Simulation summary

cubic CuSeS (P213) by r2SCAN meta-GGA → E_f -0.14 eV atom⁻¹
orthorhombic Rb2PtAs2 (rubidium platinum arsenide) (Cmcm) by r²SCAN+rVV10 with independent particles and r²SCAN+rVV10's gap → IPA optical dielectric constant 9.42, polarization anisotropy of the absorption onset 0.14 eV
monoclinic NbSe2Cl2 (C2/m) by optB86b-vdW → magnetic moment per atom 0.00 μ_B/atom
cubic LiRaF3 (lithium radium fluoride) (Pm-3m) by HSE06 hybrid DFT → static ε_r 15.9
Ca3Sb (P63/m) by r2SCAN meta-GGA → magnetic moment per atom 0.45 μ_B/atom
tetragonal Co-Cu-Be compound CoCu2Be2 (I4/mmm) by DFT (PBEsol) → resistivity of a square wire of width 8 nm at 300 K 16.5 μΩ·cm
tetragonal CaThH4 (calcium thorium hydride) (P4/mmm) by phonons alone in PBEsol, at 300 K → electron mean free path λ (300 K) 13.9 nm
rhombohedral In-Pb-Sn compound In2Pb4Sn (R-3m) by r²SCAN+rVV10 → theoretical density 9.72 g cm⁻³, E_coh 2.99 eV atom⁻¹, density of states at the Fermi level 0.50 per eV per atom
monoclinic In2NO2Cl5 (C2) by rev-vdW-DF2 → computed band gap 3.03 eV
tetragonal ZnBaPF (P4/nmm) by a fit to the RPA's screening (on r²SCAN's bands) → inverse screening length μ 1.25 Å⁻¹
trigonal Hf3Hg2B4 (hafnium mercury boride) (P-3m1) by r²SCAN+rVV10 → E_f -0.76 eV atom⁻¹
tetragonal LaSF (P4/nmm) by DD-r²SCANH with spin-orbit coupling → computed band gap 2.97 eV [observed: band gap 2.71 eV (powder, diffuse reflectance)]
orthorhombic HBO2 (Pmn21) by HSE06 hybrid DFT → computed band gap 7.89 eV
rhombohedral InSCl (R3m) by HSE06 hybrid DFT → computed band gap 3.38 eV
TlIn3I4 (Pm) by r²SCAN+rVV10 → E_f -0.57 eV atom⁻¹
Sr2CdZnO4 (P21/m) by HSE06 hybrid DFT → E_f -2.02 eV atom⁻¹